Simulation summary

formula  space group  case  functional  remark  result  experiment
Si6TaTiW  P2  uniaxially strained by +3% along [001]  DFT (r2SCAN)  -  cell volume per atom 14 Å³/atom  -
Mn3Ru3Sn2  P4mm  -  DFT-PBEsol  -  density ρ 10.16 g/cc; average nearest-neighbour interatomic distance 2.634 angstrom; lattice parameter a 3.990 angstrom; lattice parameter c 7.241 angstrom; average distance from the Ru site to its 12 nearest neighbors 2.757 angstrom  -
Zr3Ti2N5  C2/m  +6.75% shear strain between [001] and [010]  MACE-MPA-0 (machine-learned potential)  -  E(ε) − E(0) 22.49 meV per atom; shear stress σ_s 9.628 GPa  -
Al4In2N3Sb3  P3m1  -  DFT (r2SCAN)  -  density of states N(E) averaged over approximately E_F ± 0.4 eV 0.259 states/eV per atom  -
CrB  Cmcm  +2% uniaxial strain along [010], other dimensions held  DFT-PBEsol  -  density of states N(E) averaged over approximately E_F ± 0.2 eV 0.686 states/eV per atom; average Fermi velocity 3.331 10⁵ m/s; E(ε) − E(0) 6.078 meV per atom; uniaxial stress σ (positive in tension) 11.77 GPa  -
cubic strontium tin oxide  -  under 4 GPa  DFT (r2SCAN)  -  conduction-band effective mass 0.24 m₀  -
FeNi9Pt2  Cmmm  -  DFT-PBE  -  longest Fe–X distance (X = first-shell neighbor) 2.565 angstrom  -
Na2O6TaV  Fm-3m  under 12 GPa  rev-vdW-DF2  -  calculated energy band gap 0.7 eV  -
HfZr2CN2  Imm2  +5.4% shear strain between [010] and [100]  DFT-PBEsol  -  density of states N(E) averaged over approximately E_F ± 0.2 eV 0.280 states/eV per atom; E(ε) − E(0) 17.62 meV per atom; shear stress σ_s 8.614 GPa  -
Cd6ZnS7  Cm  -  Stillinger-Weber (force field)  -  softest optical mode frequency at q = 0 (negative if unstable) 82.72 cm^-1  -
CdO2Sn  P4mm  under 2 GPa  vdW-DF-cx  -  cell volume per atom 18 Å³/atom  -
HfTe4Ti  P-3m1  -  optB88-vdW  -  calculated energy band gap 0.0 eV  -
Ge5Si4Sn  I-4m2  uniaxially strained by +1% along [110]  DFT-PBEsol  -  cell volume per atom 23 Å³/atom  -
CoMnNiPd  Pmm2  (001) in-plane biaxial strain of -3%, no out-of-plane cell relaxation  DFT-PBE  -  average nearest-neighbour interatomic distance 2.474 angstrom; shortest center-to-vertex distance in the Pd coordination polyhedron 2.572 angstrom; longest Pd–X distance (X = first-shell neighbor) 2.730 angstrom  -
NbMo  Cmmm  -1% biaxial strain in the (001) plane  DFT-PBE  -  calculated energy band gap 0.0 eV  -
HfO3Sn  R-3  (0001) in-plane biaxial strain of -4.5%  optB88-vdW  -  cell volume per atom 17 Å³/atom  -
IrNi7Si4  P-3m1  -  DFT-PBE  -  calculated energy band gap 0.0 eV  -
TaNb3Co8  P-4m2  -  MACE-MPA-0 (machine-learned potential)  -  formation energy -0.2 eV per atom  -
PVZr  Pnma  (100) in-plane biaxial strain of -1.5%  DFT (r2SCAN)  -  cell volume per atom 15 Å³/atom  unstrained PVZr (Pnma): volume 15.39 Å³/atom (diffraction)
cubic Laves phase Ir2Sr  -  uniaxially strained by -1.2% along [111]  DFT-PBE  doubtful: the average over energy may be far from the value at the Fermi level itself, and can even change the other way  density of states N(E) averaged over approximately E_F ± 0.2 eV 1.056 states/eV per atom  -
CGe2O2  I-4m2  (001) in-plane biaxial strain of -1.6%  DFT (LDA)  -  E(ε) − E(0) 5.815 meV per atom; mean in-plane stress (negative in compression) -5.179 GPa  -
CHf5N4  C2/m  uniaxially strained by -1% along [010]  DFT-PBE  -  cell volume per atom 12 Å³/atom  -
B2NP  R3m  -  DFT-PBEsol  -  lattice parameter a 2.893 angstrom; lattice parameter c 14.41 angstrom; density ρ 3.175 g/cc; average nearest-neighbour interatomic distance 1.684 angstrom; shortest center-to-vertex distance in the P coordination polyhedron 1.846 angstrom; longest P–X distance (X = first-shell neighbor) 1.960 angstrom  -
Pd2Si  I4/mmm  -  DFT (r2SCAN)  -  density of states N(E) averaged over approximately E_F ± 0.2 eV 0.388 states/eV per atom; average Fermi velocity 7.698 10⁵ m/s  -
STe2Zn3  P3m1  -  GLLB-SC  -  hole effective mass (harmonic mean over directions) 0.241 m₀  -
BaHf2O6Sr  Fm-3m  -  DFT (r2SCAN)  -  lattice parameter a 8.271 angstrom; density ρ 7.958 g/cc; average nearest-neighbour interatomic distance 2.239 angstrom; shortest center-to-vertex distance in the Ba coordination polyhedron 2.924 angstrom; longest Ba–X distance (X = first-shell neighbor) 2.924 angstrom  -
zirconium(IV) fluoride (ZrF4)  Ccce  -  optB88-vdW  -  cell volume per atom 12 Å³/atom  ZrF4 (P42/m): volume 12.04 Å³/atom (293 K, diffraction)
monoclinic gallium sesquioxide  -  (001) in-plane biaxial strain of +4.5%  PBE+D3(BJ)  -  E(ε) − E(0) 41.75 meV per atom; mean in-plane stress (negative in compression) 13.13 GPa  -
AlIn5P6  Pm  (001) in-plane biaxial strain of +2%  DFT-PBE  -  longest In–X distance (X = first-shell neighbor) 2.658 angstrom; lattice strain Δd/d_0 of the (001) planes -1.050 %  -
Hf2MoN5Ti2  Imm2  lattice fixed to that of Hf2ZrTi2N5  DFT-PBE  -  average nearest-neighbour interatomic distance 2.202 angstrom; average distance from the Mo site to its 6 nearest neighbors 2.241 angstrom  -
β-trisilicon tetranitride  P63/m  (0001) in-plane biaxial strain of +1.2%  DFT (r2SCAN)  -  ε_∞ (isotropic average) 4.044  unstrained Si3N4 (P63/m): electronic permittivity 4
α-caesium chloride  Pm-3m  (111) in-plane biaxial strain of -1%  DFT-PBEsol  -  softest optical mode frequency at q = 0 (negative if unstable) 89.05 cm^-1; ε_∞ (isotropic average) 3.007; polarization-averaged long-wavelength refractive index 1.734; extraordinary minus ordinary refractive index -0.006  unstrained CsCl (CsCl type, Pm-3m): electronic permittivity 2.6 (infrared reflectivity oscillator fit); unstrained CsCl (Pm-3m): refractive index 1.6418 (at 589 nm)